Simulation summary

Experiment gives GaSe (P-6m2) a volume of 24.14 Å³/atom (diffraction). epsilon-GaSe was studied in PBE+D3(BJ), where its volume per atom equals 24.4 A^3/atom.

A sheet of HfSSe (+3.2% uniaxial strain along a shortest lattice vector) was studied in MACE-MPA-0 (machine-learned potential), where its wavenumber of the lowest-lying optical phonon at the Brillouin zone centre (negative if imaginary) equals 106.1 1/cm.

Within DFT-r2SCAN, InGaSbAs in R3m, no. 160 is found to have a wavenumber of the lowest-lying optical phonon at the Brillouin zone centre (negative if imaginary) of 42.08 1/cm.

Within GFN1-xTB (tight binding), Ga5P3As2 in R3m, no. 160 is found to have a wavenumber of the lowest-lying optical phonon at the Brillouin zone centre (negative if imaginary) of 42.08 1/cm.

MgCu2-type Pt2Y was studied in DFT-r2SCAN, where its electronic density of states near the Fermi level (within about 0.2 eV) equals 0.520 states/eV per atom, its G_VRH equals 80.29 GPa, its Hill Young's modulus EH equals 209.5 GPa, its C11 equals 260.2 GPa, its C12 equals 138.0 GPa and its C44 equals 96.35 GPa.

A sheet of W2Mo2S5Se3 (+2.4% uniaxial strain in its plane, at right angles to a shortest lattice vector) was studied in DFT-r2SCAN (remark: doubtful), where its valence band maximum below the vacuum level equals 5.45 eV.

Zn3S2Se in P3m1 was studied in PET-OMat-S (machine-learned potential), where its bulk elastic modulus equals 64 GPa.

Within DFT-PBEsol, RuCo2Si6 in Immm, no. 71 is found to have a formation enthalpy of -0.49 eV/atom.

MgCd2ZnS4 in P3m1, no. 156 was studied in PET-OMat-S+D3(BJ) (machine-learned potential), where its volume per atom equals 23.0 A^3/atom.

Within HSE06@PBE, W2Mo2S3Te5 in Pm, no. 6 is found to have a calculated band gap of 1.15 eV.

Ga6P3As2Sb in P3m1, no. 156 was studied in rSCAN (remark: doubtful: so small a gap may close between the k-points), where its calculated band gap equals 0.03 eV.

An atomically thin sheet of Ga3Te2Se (in-plane strain: +4.5%, biaxial) was studied in RPBE, where its calculated smallest direct gap equals 1.061 eV.

Within DFT-PBE, hcp Rh (remark: doubtful) is found to have a mean carrier speed at the Fermi energy of 3.665 10⁵ m/s.

Within DFT-PBEsol, Sr2GaTaO6 in Fm-3m, no. 225 (+3% isotropic strain within the (110) plane) is found to have a calculated smallest direct gap of 3.640 eV.

Within DFT-r2SCAN, La2Ti2O7 in Cmc21, no. 36 is found to have an average electron effective mass of 1.56 m_0.

An atomically thin sheet of TaPtS3Se (in-plane strain: -1%, biaxial) was studied in DFT-r2SCAN (remark: doubtful), where its electron work function equals 4.98 eV.

VF2 in P42/mnm was studied in mBJ, where its harmonic mean of the directional hole effective masses equals 4.410 m_0 and its maximum local spin moment equals 2.760 μB.

An atomically thin sheet of Ti2MoS4Se2 (lattice fixed to that of W2MoS4Se2) was studied in DFT-PBEsol, where its mean nearest-neighbour (NN) spacing equals 2.402 angstrom, its thickness between the outermost atoms equals 3.379 angstrom and its ⟨dNN⟩ (Ti site, 6-fold coordination) equals 2.427 angstrom.

Within PET-OMAD-S (machine-learned potential), HfZrNb2S8 in C2/m is found to have a G_VRH of 29.35 GPa, a Hill Young's modulus EH of 73.25 GPa, a polycrystalline Poisson's ratio ν (Hill average) of 0.248, a speed of sound (longitudinal, polycrystalline) of 4.237 km/s, a polycrystalline transverse sound velocity of 2.454 km/s and a Debye temperature from elastic wave velocities of 297.7 K.

WSTe in P3m1 was studied in DFT-PBE, where its electronic density of states near the Fermi level (within about 0.4 eV) equals 0.422 states/eV per atom.

Hf3MoC4 in R-3m, no. 166 ((0001)-plane biaxial strain: +2.25%, cell clamped out of plane) was studied in DFT-PBEsol, where its electronic density of states near the Fermi level (within about 0.2 eV) equals 0.218 states/eV per atom and its ⟨σ∥⟩ (tension positive) equals 13.64 GPa.

Within DFT (LDA), InGe in I-4m2 is found to have an electronic density of states near the Fermi level (within about 0.2 eV) of 0.479 states/eV per atom and a mean carrier speed at the Fermi energy of 10.54 10⁵ m/s.

Cs2LiInI6 in P4/mmm was studied in MACE-MPA-0 (machine-learned potential), where its G_VRH equals 5.21 GPa, its Hill Young's modulus EH equals 13.45 GPa, its C11 equals 29.90 GPa, its C12 equals 7.87 GPa, its C13 equals 6.28 GPa and its C33 equals 9.95 GPa.

InAl5P2As4 in Pmm2, no. 25 (+1.2% isotropic strain within the (010) plane) was studied in DFT-PBEsol, where its average electron effective mass equals 0.31 m_0.

An atomically thin sheet of ScInSe2Te was studied in PET-OMAD-S (machine-learned potential) (remark: without LO-TO splitting), where its highest-frequency Γ mode without LO–TO splitting equals 251 1/cm.

Within DFT-PBE, Mg3BIn in Pm-3m, no. 221 (remark: without LO-TO splitting) is found to have a highest-frequency Γ mode without LO–TO splitting of 526 1/cm.

SnZn3O4 in P3m1, no. 156 was studied in DFT-PBE, where its formation enthalpy equals -1.41 eV/atom.

Within r2SCAN+D3(BJ), H2SO3 in P1 is found to have a calculated density of 2.186 g/cm3, a mean nearest-neighbour (NN) spacing of 1.160 angstrom, an a-axis length of 4.645 angstrom, a b of 4.901 angstrom, a length of lattice vector c of 5.610 angstrom and a ⟨dNN⟩ (S site, 3-fold coordination) of 1.557 angstrom.

HgZnS2 in P3m1, no. 156 was studied in Stillinger-Weber (force field), where its C44 equals 22.92 GPa.

Within MACE-MPA-0 (machine-learned potential), InGa2Al3N6 in P3m1 is found to have a volume per atom of 11.8 A^3/atom.

Y3BiO4Se2 in Amm2, no. 38 (-0.5% isotropic strain within the (010) plane) was studied in DFT-r2SCAN, where its volume per atom equals 17.7 A^3/atom.

Within SevenNet-0+D3(BJ) (machine-learned potential), ScIn2GaO6 in R3, no. 146 is found to have a volume per atom of 11.9 A^3/atom.